Simulation summary

1. Cu5FeSe6 (P3m1): GGA-PBE computed band gap 0.00 eV
2. trigonal BrCuILi (P3m1): GW (G0W0 from PBE) computed band gap 2.83 eV
3. GeScSbSe4 (I-4m2), -2.4% uniaxial strain along [001]: GGA-PBEsol energy relative to the unstrained cell 6.140 meV/atom, uniaxial stress, positive in tension -3.537 GPa
4. hcp vanadium metal: GGA-PBEsol volume 13.4 Å³/atom [observed: V (Im-3m): volume = 13.85 Å³/atom (300 K, diffraction)]
5. tetragonal AgAl$_{2}$Ta (I4/mmm): PET-OMat-S (machine-learned potential) shear modulus (Hill average) 44.04 GPa, Young's modulus (Hill average) 117.9 GPa, elastic constant C11 201.0 GPa, elastic constant C12 72.41 GPa, elastic constant C13 100.6 GPa, elastic constant C33 150.2 GPa
6. Ba2Bi2Se5 (P-3m1): HSE computed smallest direct gap 1.031 eV
7. hexagonal F$_{6}$Rb$_{2}$Th (P$\bar{6}$2m): SevenNet-0 (machine-learned potential) shear modulus (Hill average) 17.12 GPa, Young's modulus (Hill average) 45.14 GPa, elastic constant C11 61.75 GPa, elastic constant C12 32.34 GPa, elastic constant C13 20.54 GPa, elastic constant C33 107.1 GPa
8. delafossite PdCoO2 (R-3m): SevenNet-0 (machine-learned potential) volume 11.9 Å³/atom
9. 27R-carborundum, -1.6% uniaxial strain parallel to [1$\bar{1}$00]: GGA-PBEsol electron effective mass 0.39 m_e [observed: unstrained SiC (phase not stated): electron mass = 0.6 m_e (mean value)]
10. tetragonal C$_{5}$N$_{8}$Si (I$\bar{4}$): PET-OMat-S (machine-learned potential) volume 6.5 Å³/atom
11. tetragonal ordered Cd$_{0.5}$Hg$_{0.5}$Te (P$\bar{4}$m2), (100) in-plane biaxial strain of +1%: SevenNet-0+D3(BJ) (machine-learned potential) volume 35.3 Å³/atom
12. tetragonal FeNi$_{6}$Pt (P4/mmm): GGA-PBEsol density of states within about 0.2 eV of the Fermi level 1.268 states/eV per atom, spin polarisation near the Fermi level -66.27 %, largest spin moment on one atom 2.885 μB